Simulation summary

Crystal	Symmetry	Case	Theory	Remark	Highest Γ-point phonon frequency [cm-1]	experiment
InCuSn2	P-6m2, no. 187	-	PET-OMat-S (machine-learned potential)	without LO-TO splitting	177	-
GeSi5	Imm2, no. 44	+3% [001] uniaxial strain, lateral dimensions fixed	PBEsol	without LO-TO splitting	483	-
Ce4MnFe3Si4	P-4m2	-	PET-OMat-S (machine-learned potential)	without LO-TO splitting	381	-
Hf2ZrTiS8	P2/m	-	r2SCAN+rVV10	without LO-TO splitting	344	-
GaSe (gallium(II) selenide)	-	atomically thin sheet, under an in-plane biaxial strain of +1.6%	PBE+D4	without LO-TO splitting	301	-
ordered Ge0.25Si0.75	C2/m, no. 12	under 2 GPa	PBEsol	without LO-TO splitting	512	Ge0.25Si0.75 (diamond-type random alloy, Fd-3m): highest zone-centre phonon 502 cm⁻¹ (film, 300 K, Raman scattering)
LaNbO4 (lanthanum orthoniobate)	P-4m2, no. 115	-	PET-OMAD-S (machine-learned potential)	without LO-TO splitting	609	LaNbO4 (C2/c): highest zone-centre phonon 803 cm⁻¹ (at room temperature, by Raman spectroscopy, on a polycrystal)
MgCdZn2Te4	Cm, no. 8	-	MACE-MPA-0 (machine-learned potential)	without LO-TO splitting	239	-
KH2PO3S	Cm, no. 8	(010) plane strained biaxially by +1%, remaining dimensions unchanged	PBEsol	without LO-TO splitting	2293	-
ordered Mo0.5W0.5O3	P4/mmm, no. 123	(001) plane strained biaxially by +1.5%, remaining dimensions unchanged	LDA	without LO-TO splitting	953	-
NbMo	Cmmm	-3% biaxial strain in the (001) plane	LDA	doubtful: differences from other cells or methods may come from unequal k-meshes, smearings or other settings; without LO-TO splitting	261	-
Sn3SeTe2	P-3m1, no. 164	(0001) plane strained biaxially by -2.25%, remaining dimensions unchanged	PBEsol	without LO-TO splitting	152	-
Pb2ZrTiO6	Pmm2	-	PBE	without LO-TO splitting	729	-
Ru2PtNi	P3m1, no. 156	-	PET-OMat-S (machine-learned potential)	without LO-TO splitting	270	-
Na2KTlF6	Fm-3m, no. 225	-	PBEsol	without LO-TO splitting	501	-
In2GaAsSb2	P3m1	at 1.5 GPa	LDA	without LO-TO splitting	225	-
Cs3FeF6	Fm-3m	-	PBE	without LO-TO splitting	480	-
B2NP	R3m	-	PET-MAD-S 1.6 (machine-learned potential)	without LO-TO splitting	1010	-
Fe6GaSn	P4/mmm, no. 123	-	SevenNet-0 (machine-learned potential)	without LO-TO splitting	239	-
CaTi2SnO6	P4/mmm, no. 123	-	MACE-MPA-0 (machine-learned potential)	without LO-TO splitting	738	-
CsCl-type PdIn	-	-	r2SCAN	without LO-TO splitting	141	-
cubic CsPbBr3	Pm-3m	+1.5% uniaxial strain along [110]	r2SCAN	without LO-TO splitting	92	-
AgP2 (silver diphosphide)	P21/c, no. 14	strained +4.5% in shear between [001] and [010]	PBE	without LO-TO splitting	454	-
TiSnS4	P-3m1, no. 164	biaxially strained by -0.8% in the (0001) plane	PBE+D3(BJ)	without LO-TO splitting	378	-
NbTa	Pm-3m	-	MACE-MPA-0 (machine-learned potential)	without LO-TO splitting	182	-
ordered SnS0.5Se0.5	Pmn21, no. 31	-	LDA	without LO-TO splitting	246	-
ordered HgS0.25Se0.75	P3m1, no. 156	at the lattice parameters of Cd4SSe3	PET-OMat-S (machine-learned potential)	without LO-TO splitting	239	-
In3AlGaSb5	Cm	-	MACE-MPA-0 (machine-learned potential)	without LO-TO splitting	287	-
MgPb3Zn2Te6	P3m1, no. 156	-	PET-OMat-S (machine-learned potential)	without LO-TO splitting	241	-
MgZnTe2	P3m1	+4.5% biaxial strain in the (11-20) plane	PBEsol	without LO-TO splitting	241	-
CoSe (cobalt monoselenide)	P63/mmc, no. 194	-3.6% uniaxial strain parallel to [0001]	PET-OMat-S (machine-learned potential)	without LO-TO splitting	269	-
ordered CdS0.5Se0.5	P-4m2, no. 115	strained +3.6% in shear between [100] and [001]	PBEsol	without LO-TO splitting	253	-